* RbNaSe (F-43m): DFT (r2SCAN) (remark: without LO-TO splitting) top zone-centre optical mode 126 cm-1
* ScLuAl$_2$O$_6$ (No. 164): PET-OMat-S (machine-learned potential) (remark: without LO-TO splitting) top zone-centre optical mode 785 cm-1
* TiW (No. 65), +1.2% [010]/[100] shear strain: PET-MAD-S 1.6 (machine-learned potential) (remark: without LO-TO splitting) top zone-centre optical mode 226 cm-1
* Li$_2$InPTe (No. 123): DFT (PBEsol) (remark: without LO-TO splitting) top zone-centre optical mode 446 cm-1
* VNbN2 (P3m1): MACE-MPA-0 (machine-learned potential) (remark: doubtful: it relaxed to a cell whose proportions differ from the given one's by over 8%; without LO-TO splitting) top zone-centre optical mode 489 cm-1
* WSSe (No. 164), +2.4% strain applied along the [1$\bar{1}$00] axis: PET-MAD-S 1.6+D3(BJ) (machine-learned potential) (remark: without LO-TO splitting) top zone-centre optical mode 413 cm-1 [lab value: WSSe (Janus 2H-type monolayer, P3m1): highest zone-centre phonon = 423 cm⁻¹ (monolayer, 10 K, Raman)]
* MgZn$_4$CoO$_6$ (No. 156): MACE-MPA-0 (machine-learned potential) (remark: not the ground state; without LO-TO splitting) top zone-centre optical mode 525 cm-1
* InGaNSb (R3m): DFT (PBEsol) (remark: without LO-TO splitting) top zone-centre optical mode 539 cm-1
* rhombohedral graphite (C) (R-3m), +1.5% biaxial strain in the (0001) plane: GFN1-xTB (tight binding) (remark: without LO-TO splitting) top zone-centre optical mode 1406 cm-1 [lab value: unstrained C (diamond, Fd-3m): highest zone-centre phonon = 1332 cm⁻¹ (single crystal, Raman)]
* monoclinic InSe (C2/m), +1.2% biaxial strain in the (001) plane: PET-MAD-S 1.6+D3(BJ) (machine-learned potential) (remark: without LO-TO splitting) top zone-centre optical mode 222 cm-1 [lab value: unstrained InSe (γ (3R), R3m): highest zone-centre phonon = 225 cm⁻¹ (single crystal, A1 nonpolar mode, Raman scattering)]
* Ga$_5$P$_2$As$_2$Sb (No. 160): MACE-MPA-0+D3(BJ) (machine-learned potential) (remark: without LO-TO splitting) top zone-centre optical mode 368 cm-1
* CdZn$_2$Te$_3$ (No. 119): DFT (LDA) (remark: without LO-TO splitting) top zone-centre optical mode 203 cm-1